First-principles data

Within SevenNet-0+D3(BJ) (machine-learned potential), monoclinic Zn$_2$MgO$_3$ (space group P2$_1$/m) is found to have a cell volume per atom of 9.7 Å³ per atom.
Within DFT (PBEsol), monoclinic HfSiO$_4$ (hafnium silicate) (space group P2$_1$) (-2% (001) biaxial strain) is found to have a cell volume per atom of 20.0 Å³ per atom. As measured, unstrained HfSiO4 (I41/amd) has a volume of 10.73 Å³/atom (diffraction).
trigonal ordered ZrGe$_{0.5}$Si$_{0.5}$O$_4$ (space group P3m1) was studied in MACE-MPA-0 (machine-learned potential), where its cell volume per atom equals 24.6 Å³ per atom.
hcp Ag (space group P63/mmc) was studied in EAM (force field), where its cell volume per atom equals 17.2 Å³ per atom. Experiment gives it a volume of 17.81 Å³/atom (diffraction).
Within BLYP, cubic ScK$_3$Cl$_6$ (space group Fm$\bar{3}$m) is found to have a cell volume per atom of 32.7 Å³ per atom.
rhombohedral GePb$_4$ (space group R$\bar{3}$m) was studied in MACE-MPA-0 (machine-learned potential), where its cell volume per atom equals 38.1 Å³ per atom.
tetragonal Ir$_2$GdKS$_6$ (space group P4/mmm) (pressurized to 1 GPa) was studied in DFT (PBE), where its cell volume per atom equals 20.3 Å³ per atom.
monoclinic AgIn$_2$Au$_3$ (space group C2/m) (pressurized to 2 GPa) was studied in DFT (PBEsol), where its cell volume per atom equals 18.5 Å³ per atom.
Within DFT (PBEsol), TiGeO4 (space group Cmmm) is found to have a cell volume per atom of 10.0 Å³ per atom.
tetragonal ordered Mg$_{0.5}$Zn$_{0.5}$O (space group P4/mmm) (+3% (001) biaxial strain) was studied in DFT (PBE), where its cell volume per atom equals 10.3 Å³ per atom.
Within DFT (PBEsol), hexagonal Zn$_2$PH (space group P$\bar{6}$m2) (pressurized to 6 GPa) is found to have a cell volume per atom of 14.7 Å³ per atom.
trigonal ordered Mg$_{0.25}$Cd$_{0.25}$Zn$_{0.5}$S (space group P3m1) was studied in PBE+D3(BJ), where its cell volume per atom equals 22.0 Å³ per atom.
monoclinic Ti$_5$NbC$_2$N$_2$ (space group C2) (+2% (001) biaxial strain) was studied in GFN1-xTB (tight binding), where its cell volume per atom equals 10.8 Å³ per atom.
orthorhombic Ti$_2$NbHf$_2$C$_5$ (space group Imm2) (-1% (001) biaxial strain) was studied in PET-OMat-S (machine-learned potential), where its cell volume per atom equals 11.2 Å³ per atom.
Within EAM (force field), cubic AlPtMo$_6$ (space group Pm$\bar{3}$) (uniaxial strain ∥ [110]: +3%) is found to have a cell volume per atom of 16.4 Å³ per atom.
tetragonal Ga$_2$Ca$_3$O$_5$Cl$_2$ (space group I4/mmm) (uniaxial strain ∥ [110]: -2%) was studied in SevenNet-0+D3(BJ) (machine-learned potential), where its cell volume per atom equals 13.9 Å³ per atom.
chalcopyrite ZnSiAs2 (space group I-42d) (-3% biaxial strain in the (100) plane) was studied in DFT (PBEsol), where its cell volume per atom equals 20.6 Å³ per atom.
hexagonal CuCo$_3$ (space group P$\bar{6}$m2) was studied in SevenNet-0 (machine-learned potential), where its cell volume per atom equals 11.1 Å³ per atom.
Within vdW-DF-cx, rhombohedral Al$_2$NP (space group R3m) is found to have a cell volume per atom of 15.3 Å³ per atom.
rhombohedral GaIn$_2$ScO$_6$ (space group R3) (-3% (10$\bar{1}$0) biaxial strain) was studied in SevenNet-l3i5 (machine-learned potential), where its cell volume per atom equals 11.7 Å³ per atom.
Within PET-OMat-S (machine-learned potential), trigonal Bi$_3$Sn$_2$Ag$_3$Au$_7$ (space group P3m1) (pressurized to 6 GPa) is found to have a cell volume per atom of 22.1 Å³ per atom.
hexagonal W$_2$Hf$_2$CN$_3$ (space group P$\bar{6}$m2) was studied in PET-OMat-S (machine-learned potential), where its cell volume per atom equals 11.2 Å³ per atom.
Within DFT (PBE), YSi2 (space group P6/mmm) is found to have a cell volume per atom of 19.1 Å³ per atom. Measurements on it find a volume of 17.71 Å³/atom (diffraction).
Within DFT (PBE), trigonal Cu$_3$CdS$_4$ (space group P3m1) is found to have a cell volume per atom of 19.6 Å³ per atom.